DFT results

Formula; Space group; Case; Theory; Remark; Result; experiment
LaIrGeN; P4/nmm; -; PET-OMat-S (machine-learned potential); without LO-TO splitting; top zone-centre optical mode 632 cm^-1; -
trigonal SnPtS4; P-3m1; -; r2SCAN+rVV10; -; V/N 20.9 A^3/atom; -
rhombohedral Ga2Al5P4Sb3; R3m; -; HSE06; doubtful: it includes the strain energy of another functional's geometry; ΔEf -0.42 eV per atom; -
CdZnGeSe4; I-4; -1.2% uniaxial strain along [100]; PBEsol; doubtful; ε(0) 11.8; -
trigonal In2Al4Sb3As3; P3m1; -; LDA; -; ΔEf -0.18 eV per atom; -
hexagonal hafnium disilicide; P6222; -; MACE-MPA-0 (machine-learned potential); -; ΔEf -0.45 eV per atom; -
trigonal YScGaN3; P3m1; uniaxial strain ∥ [1-100]: +0.5%; ωB97X; -; calculated lowest direct band-gap energy E_dir 7.632 eV; -
AgAl2O3Br; Cm; on the lattice of AgAl2O3I; PBEsol; -; min. optical phonon freq. at Γ (imag. as negative) 24.51 cm^-1; -
MgZnO2; P4/mmm; -; r2SCAN; -; maximum zone-centre phonon frequency ω_max of the modelled cell 565.6 cm^-1; -
orthorhombic W3TaRh2; Fmm2; -; PET-MAD-S 1.6 (machine-learned potential); -; min. optical phonon freq. at Γ (imag. as negative) 87.58 cm^-1; -
orthorhombic lanthanum gallate; Pnma; (001) biaxial strain, ε = -1.5%; HISS; -; calculated bandgap energy 6.19 eV; unstrained LaGaO3 (Pnma): band gap = 4.4 eV
orthorhombic LaCoSi3; Fmm2; -; MACE-MPA-0 (machine-learned potential); -; V/N 17.0 A^3/atom; -
tetragonal Sc2HfAg; P4/mmm; -; PBEsol; without LO-TO splitting; top zone-centre optical mode 193 cm^-1; -
trigonal Ga3AlP2Bi2; P3m1; -; r2SCAN+rVV10; -; calculated bandgap energy 0.00 eV; -
tetragonal HfRu2B2; I4/mmm; -; r2SCAN+rVV10; -; ΔEf -0.49 eV per atom; -
cubic Sr3PBr3; Pm-3m; -; SG4; -; "second-order elastic constant C44 13.86 GPa; Poisson's ratio (Voigt–Reuss–Hill average) 0.243; isotropic aggregate VP 3.997 km s⁻¹; transverse elastic wave velocity in the polycrystal 2.329 km s⁻¹; θD from the mean sound velocity 239.8 K"; -
hexagonal MoRu7; P-6m2; -; GFN1-xTB (tight binding); -; V/N 14.7 A^3/atom; -
trigonal BaInSiH; P3m1; -; HSE06; -; ΔEf -0.41 eV per atom; -
tetragonal RbLiZnSe2; I-4m2; -; r2SCAN; -; electron effective mass 0.22 m_0; -
tetragonal HfMoCu; P4/nmm; -; PET-OMat-S (machine-learned potential); -; "polycrystalline shear modulus in the Voigt-Reuss-Hill approximation 74.49 GPa; polycrystalline Young's modulus (Hill) 193.8 GPa; second-order elastic constant C11 255.8 GPa; second-order elastic constant C12 118.1 GPa; second-order elastic constant C13 113.3 GPa; second-order elastic constant C33 258.6 GPa"; -
L12 titanium trialuminide; Pm-3m; strained +1.5% in shear between [110] and [001]; HSEsol; -; calculated bandgap energy 0.00 eV; unstrained TiAl3 (phase not stated): band gap = 0 eV (metallic, no gap)
tetragonal RhCu; P4/nmm; -; r2SCAN; -; "unit-cell edge length a 2.687 angstrom; c 7.074 angstrom; theoretical density 10.83 g/cm3; mean nearest-neighbor separation 2.561 angstrom"; -
Ca2MgNSb; P4/mmm; -; SevenNet-0 (machine-learned potential); without LO-TO splitting; top zone-centre optical mode 389 cm^-1; -
monoclinic Cd3PBrI2; Pm; uniaxial strain ∥ [010]: +1.5%; HSE06; -; calculated bandgap energy 2.14 eV; -